compound, space group, system, method, remark, result, experimental value
Mg2Cd2Se3Te, Cm, +1.2% biaxial strain in the (001) plane, PBE+D3(BJ), -, cell volume per atom 29 Å3/atom, -
Ge2CO2, -, "sheet, +1.5% biaxial strain in its plane", PBE0@PBE, -, ionization potential 8.8 eV, -
Fe2PtNi, Pmmm, -, BLYP, -, magnetic moment 1.6 μB per atom, -
GaInAsSb, P3m1, -, SevenNet-l3i5 (machine-learned potential), -, heat of formation -0.2 eV/atom, -
MnCuTi2O6, R3, -, PBEsol, -, "near-Fermi-level density of states (DOS, window half-width ≈ 0.2 eV) 0.304 states/eV per atom; spin polarization around the Fermi energy 95.34 %; maximum local spin moment 3.423 μB", -
ZrNbO4, P-4m2, -, r2SCAN, -, cell volume per atom 11 Å3/atom, -
GeSSe, P-3m1, +0.75% biaxial strain in the (0001) plane, PBE+D3(BJ), -, a-axis lattice constant 3.523 Å; c 11.65 Å; density 4.870 g/cc; mean nearest-neighbour (NN) spacing 2.501 Å; minimum first-shell coordination distance d_min of Se 2.549 Å; longest center-to-vertex distance in the Se coordination polyhedron 2.549 Å, unstrained GeSSe (β): density 3.6 g/cm³ (after shock compression)
Sn4S5Se3, R3m, "-2.25% uniaxial strain along [1-100], other dimensions held", PBEsol, -, total energy per atom referenced to zero strain 3.307 meV per atom; applied uniaxial stress (σ > 0 for tension) -1.907 GPa, -
Hf2Zr3N5, R-3m, -, PBEsol, -, a-axis lattice constant 3.197 Å; c 39.38 Å; density 10.01 g/cc; mean nearest-neighbour (NN) spacing 2.248 Å; minimum first-shell coordination distance d_min of N 2.230 Å; longest center-to-vertex distance in the N coordination polyhedron 2.300 Å, -
GaAlN2, P3m1, "-2.4% biaxial strain in the (11-20) plane, other dimensions held", PBE, -, mean nearest-neighbour (NN) spacing 1.892 Å; minimum first-shell coordination distance d_min of Ga 1.916 Å; longest center-to-vertex distance in the Ga coordination polyhedron 1.949 Å, -
TaNbCo6, P4/mmm, -, LAK, doubtful: it includes the strain energy of another functional's geometry, heat of formation 0.3 eV/atom, -
Al, -, -, PBE, -, bulk modulus K 78 GPa, "bulk modulus 76 GPa (fcc, 298 K, from elastic constants)"
Sr2CuTeO6, I4/m, -, LDA, doubtful: it includes the strain energy of another functional's geometry, heat of formation -2.2 eV/atom, -
MgSiO3, C2/m, +4.5% biaxial strain in the (001) plane, PBEsol, -, calculated E_g 3.9 eV, "unstrained MgSiO3 (enstatite, Pbca): band gap 8.8 eV (300 K, normal-incidence specular reflectance)"
TiSiO4, C2, -, r2SCAN, doubtful: it includes the strain energy of another functional's geometry, heat of formation -3.1 eV/atom, -
Ta3VS10, Amm2, -, PBEsol, -, cell volume per atom 27 Å3/atom, -
β-tin Ge, I4_1/amd, -, PET-MAD-S 1.6 (machine-learned potential), without LO-TO splitting, highest-frequency Γ mode without LO–TO splitting 151 cm^-1, "Ge (diamond, Fd-3m): highest zone-centre phonon 300.7 cm⁻¹ (single crystal, 298 K, Raman scattering)"
RbPbI3, Pm-3m, at 2 GPa, PBE, -, calculated direct band gap 0.692 eV, -
ScInAl2N4, Pm, -, PBEsol, -, ⟨d⟩ from the In site to its 4 NNs 2.112 Å, -
Mo7Ag, C2/m, +1% biaxial strain in the (001) plane, PET-OMat-S (machine-learned potential), -, cell volume per atom 16 Å3/atom, -
fluorite-type SiO2, Fm-3m, -, TPSS, -, calculated direct band gap 2.246 eV, "SiO2 (P42/mnm): optical gap 8.75 eV (single crystal, 290 K, optical absorption threshold)"
ScFeRh, Imma, -, PET-OMat-S (machine-learned potential), -, heat of formation -0.5 eV/atom, -
Fe3Co2Ni7, P-4m2, -, revPBE, -, "near-Fermi-level density of states (DOS, window half-width ≈ 0.4 eV) 0.747 states/eV per atom; spin polarization around the Fermi energy -51.13 %; maximum local spin moment 2.814 μB", -
In6TeSSe4, -, "two-dimensional (2D) nanosheet, +3.2% uniaxial strain in its plane, at right angles to a shortest lattice vector", PET-MAD-S 1.6+D3(BJ) (machine-learned potential), -, total energy per atom referenced to zero strain 5.392 meV per atom; uniaxial stress as force per unit width (positive for tension) 1.506 N/m, -